DFT results

GaBP2 (space group R3m), (0001) biaxial strain, ε = -1.5%
functional: DFT-PBEsol
remark: doubtful: the gap is so narrow that the bands may be crossed or inverted
theoretical direct gap Eg,dir: 1.327 eV

SnGe2SeTe2 (space group P3m1)
functional: HSE06@PBE
theoretical direct gap Eg,dir: 0.525 eV

Cd3BeS3Se (space group R3m), +3% [1-100]/[11-20] shear strain
functional: DFT (LDA)
theoretical direct gap Eg,dir: 1.230 eV

NaInS2 (space group R-3m), (0001) biaxial strain, ε = +2%
functional: HSE06@PBE
theoretical direct gap Eg,dir: 2.974 eV

hexagonal ZnTe (space group P63mc), (0001) biaxial strain, ε = +3%
functional: PBE0@PBE
theoretical direct gap Eg,dir: 2.561 eV
experiment: ZnTe (P63mc): band gap 2.3 eV (nanostructure, micro-photoluminescence of single nanowires at room temperature)

WMoS3Se (space group P3m1), +1.6% biaxial strain in the (0001) plane
functional: rev-vdW-DF2
remark: doubtful: the gap is so narrow that the bands may be crossed or inverted
theoretical direct gap Eg,dir: 0.601 eV

GaAlPSb (space group Pm)
functional: revTPSS
theoretical direct gap Eg,dir: 0.304 eV

In2SeS (space group P-6m2)
functional: PBE+D4
theoretical direct gap Eg,dir: 0.504 eV

zincblende CuI, (111) biaxial strain, ε = -0.75%
functional: DFT-r2SCAN
theoretical direct gap Eg,dir: 1.635 eV
experiment: unstrained CuI (zincblende, F-43m): band gap 3.12 eV (direct, T up to about 10 K)

Cd3F2Br4 (space group I4/mmm), under 4.5 GPa
functional: HSE06@PBE
theoretical direct gap Eg,dir: 3.170 eV

MgCd3S2Se2 (space group Cm), (001) biaxial strain, ε = -1%
functional: WC
theoretical direct gap Eg,dir: 0.949 eV

cubic BaTiO3 (space group Pm-3m), (001) biaxial strain, ε = -0.8%
functional: DFT (LDA)
theoretical direct gap Eg,dir: 1.857 eV
experiment: unstrained BaTiO3 (Pm-3m): band gap 3.41 eV (thermal gap from high-temperature equilibrium conductivity (above 600 C), conductivity minimum vs PO2)